{"formula": "2H delafossite copper(I) gallium oxide", "experimental value": "CuGaO2 (R-3m): volume 11.32 Å³/atom (diffraction)", "xc": "PET-MAD-S 1.6 (machine-learned potential)", "volume [Å³ per atom]": 11}
{"formula": "hcp lanthanum metal", "sg": "P63/mmc", "experimental value": "La (hexagonal close packed, P63/mmc): density 6.145 g/cm³ (298 K)", "xc": "GGA-PBEsol", "density [g/cm³]": 6.644, "mean distance to the nearest neighbour [Å]": 3.659, "lattice constant a [Å]": 3.664, "lattice constant c [Å]": 5.972, "mean distance from the La site to its 12 nearest neighbours [Å]": 3.662}
{"formula": "Ga2InN3", "sg": "Cm", "case": "-1% [010] uniaxial strain", "xc": "GFN1-xTB (tight binding)", "volume [Å³ per atom]": 14}
{"formula": "1T-platinum ditelluride", "xc": "LDA", "remark": "doubtful", "mean Fermi velocity [10⁵ m/s]": 5.728}
{"formula": "GeBi2Se2Te2", "case": "two-dimensional (2D) nanosheet, uniaxial ΔL/L0 = +2% along the in-plane direction orthogonal to a shortest lattice vector", "xc": "optB88-vdW", "energy relative to the unstrained cell [meV/atom]": 1.885, "uniaxial stress, positive in tension [N/m]": 1.332}
{"formula": "Ag2Cs3Cl5", "sg": "P4/mmm", "xc": "LDA", "mean electron mass [electron masses]": 0.41}
{"formula": "Pb2RbPBr2", "sg": "P-6m2", "case": "-1% equibiaxial strain in (0001)", "xc": "RPBE", "remark": "without LO-TO splitting", "top optical phonon [cm⁻¹]": 205}
{"formula": "SnAl2Ga2O8", "sg": "C2/m", "xc": "MACE-MPA-0 (machine-learned potential)", "remark": "without LO-TO splitting", "top optical phonon [cm⁻¹]": 783}
{"formula": "ordered CdS0.2Se0.8", "sg": "R-3m", "xc": "GGA-PBE", "volume [Å³ per atom]": 23}
{"formula": "VZrHfTe6", "sg": "P3m1", "case": "+1.5% [1-100] uniaxial strain", "xc": "PBE+D3(BJ)", "mean transverse strain [%]": -0.380}
{"formula": "CuWO4", "sg": "P-1", "case": "+1.5% biaxial strain in the (010) plane", "experimental value": "unstrained CuWO4 (P-1): volume 11.02 Å³/atom (diffraction)", "xc": "CHGNet 0.3.0+D3(BJ) (machine-learned potential)", "volume [Å³ per atom]": 12}
{"formula": "FeBi2LaO6", "sg": "R3", "case": "5 GPa", "xc": "PBE0", "computed band gap [eV]": 3.9}
{"formula": "InAl2N3", "sg": "P-3m1", "xc": "PBE+D3(BJ)", "computed smallest direct gap [eV]": 1.713}
{"formula": "Zr3SiO8", "sg": "P2/m", "case": "at the lattice parameters of Sn3SiO8", "xc": "optB86b-vdW", "hole mass (harmonic mean over directions) [m_e]": 2.353}
{"formula": "wurtzite aluminium antimonide", "sg": "P63mc", "experimental value": "AlSb (F-43m): volume 28.86 Å³/atom (diffraction)", "xc": "MACE-MPA-0 (machine-learned potential)", "volume [Å³ per atom]": 30}
{"formula": "ScBN2", "sg": "R32", "case": "at 12 GPa", "xc": "LDA", "volume [Å³ per atom]": 10}
{"formula": "ZrMo2O8", "sg": "C2/c", "case": "+1.5% biaxial strain in the (010) plane", "xc": "HSE06@PBE", "computed smallest direct gap [eV]": 4.665}
{"formula": "MgZnIn4O8", "sg": "F-43m", "case": "at 9 GPa", "xc": "HSE06@PBE", "computed band gap [eV]": 3.3}
{"formula": "cuprite-type Ag2O", "sg": "Pn-3m", "case": "at 2 GPa", "experimental value": "Ag2O (Pn-3m) at ambient pressure: band gap 1.2 eV (300 K)", "xc": "PBE+D3(BJ)", "remark": "doubtful: the gap is so narrow that the bands may be crossed or inverted", "computed smallest direct gap [eV]": 0.041}
{"formula": "L10 MnGa", "sg": "P4/mmm", "case": "+0.5% biaxial strain in the (001) plane", "xc": "GGA-PBE", "computed band gap [eV]": 0.0}
{"formula": "zinc-blende BeS", "sg": "F-43m", "xc": "r²SCAN+D4", "Poisson's ratio (Hill average)": 0.217, "longitudinal speed of sound in a polycrystal [km/s]": 9.018, "transverse speed of sound in a polycrystal [km/s]": 5.423, "elastic Debye temperature [K]": 735.5}
{"formula": "MgNa2Se2", "sg": "Ibam", "xc": "PBEsol+D3(BJ)", "remark": "doubtful", "hole mass (harmonic mean over directions) [m_e]": 0.554}
{"formula": "InCr3O6", "sg": "R3", "xc": "PBE+U", "net moment [μB per atom]": 0.9}
{"formula": "marcasite-type iron diselenide", "case": "+3% [001] uniaxial strain, lateral dimensions fixed", "experimental value": "unstrained FeSe2 (orthorhombic, Pnnm): band gap 1.0 eV", "xc": "LDA", "remark": "doubtful", "computed band gap [eV]": 0.4}